First-principles data

MoSSe (P-6m2, hexagonal) | PBE+D3(BJ) | theoretical occupied-unoccupied gap 0.135 eV
RuC2 (Pmmn, orthorhombic), (1 0 0)-oriented surface, film thickness 5.1 Å | DFT-PBEsol (remark: doubtful: the cells may differ in a second way, such as a distortion that only some of them made, so their differences needn't come from the stated change) | surface energy σ 3.34 J/m2
moissanite-6H (silicon carbide), neutral Cu at an interstitial site, periodic cell with 48 atoms | DFT-PBE (remark: doubtful) | net μ_spin per cell 0.248 μ_B | largest on-site spin moment 0.012 μ_B
silica (Pna21, orthorhombic), (0 1 0)-oriented surface, film thickness 10.7 Å | DFT (r2SCAN) | surface energy σ 2.16 J/m2; vs experiment: SiO2 (amorphous): mean surface energy 0.26 J/m² (siloxane (Si-O-Si) surface)
germanium phosphide (C2/m, monoclinic), two-dimensional structure, 3 monolayers | HSE06@PBE | IP 4.94 eV
chromium disulfide (I-42d, tetragonal) | DFT (LDA) | magnetic moment per atom 0.67 μB/atom
germanium disulfide (P3221, trigonal) | hybrid DFT (HSE06) | theoretical bandgap energy 2.66 eV; vs experiment: GeS2 (phase not stated): band gap 3.4 eV
lanthanum oxide (P6/mmm, hexagonal), neutral O monovacancy, periodic cell with 30 atoms | DFT-PBE | average outward breathing displacement of the defect's nearest neighbours 0.098 angstrom | displacement d_max of the most displaced host atom 0.099 angstrom
InB5As6 (Pm, monoclinic) | DFT-PBEsol | unit-cell parameter a 6.191 angstrom | b-axis lattice constant 3.479 angstrom | lattice parameter c 8.733 angstrom | ρ 5.460 g/cm3 | ⟨dNN⟩ 2.106 angstrom | mean interatomic distance between indium and its 4 nearest neighbouring atoms 2.461 angstrom
palladium(II) selenide (P63/mmc, hexagonal), (11-20)-oriented surface, film thickness 5.7 Å | DFT (r2SCAN) | ⟨dNN⟩ 2.530 angstrom | height difference between the highest and lowest nuclei in the film 3.734 angstrom | separation of the closest pair of atoms 2.527 angstrom
ordered In0.5Al0.5N (Pna21, orthorhombic), (1 0 0)-oriented surface, film thickness 8.6 Å | DFT-PBE (remark: doubtful: it includes the strain energy of another functional's geometry) | surface energy σ 1.62 J/m2
Ta8C5 (R-3m, rhombohedral) | DFT-PBEsol | ΔEf -0.63 eV/atom
Zr2Ti2NbN5 (C2/m, monoclinic), (1 0 0)-oriented surface, film thickness 13.4 Å | DFT-PBEsol | near-Fermi-level density of states (DOS, window half-width ≈ 0.2 eV) 0.467 states/eV per atom
ordered NiSi0.5Ge0.5 (Pmc21, orthorhombic), (1 1 0)-oriented surface, film thickness 8.7 Å | r²SCAN+rVV10 | near-Fermi-level density of states (DOS, window half-width ≈ 0.2 eV) 0.336 states/eV per atom
yttrium nickel borocarbide (I4/mmm, tetragonal), (1 0 0)-oriented surface, film thickness 5.3 Å | DFT-PBE | ⟨dNN⟩ 1.833 angstrom | height difference between the highest and lowest nuclei in the film 3.740 angstrom | separation of the closest pair of atoms 1.451 angstrom
silver indium sulfide (C2/m, monoclinic) | PET-OMat-S (machine-learned potential) | average volume per atom 20.3 Å³ per atom; vs experiment: AgInS2 (R-3m): volume 19.76 Å³/atom (diffraction)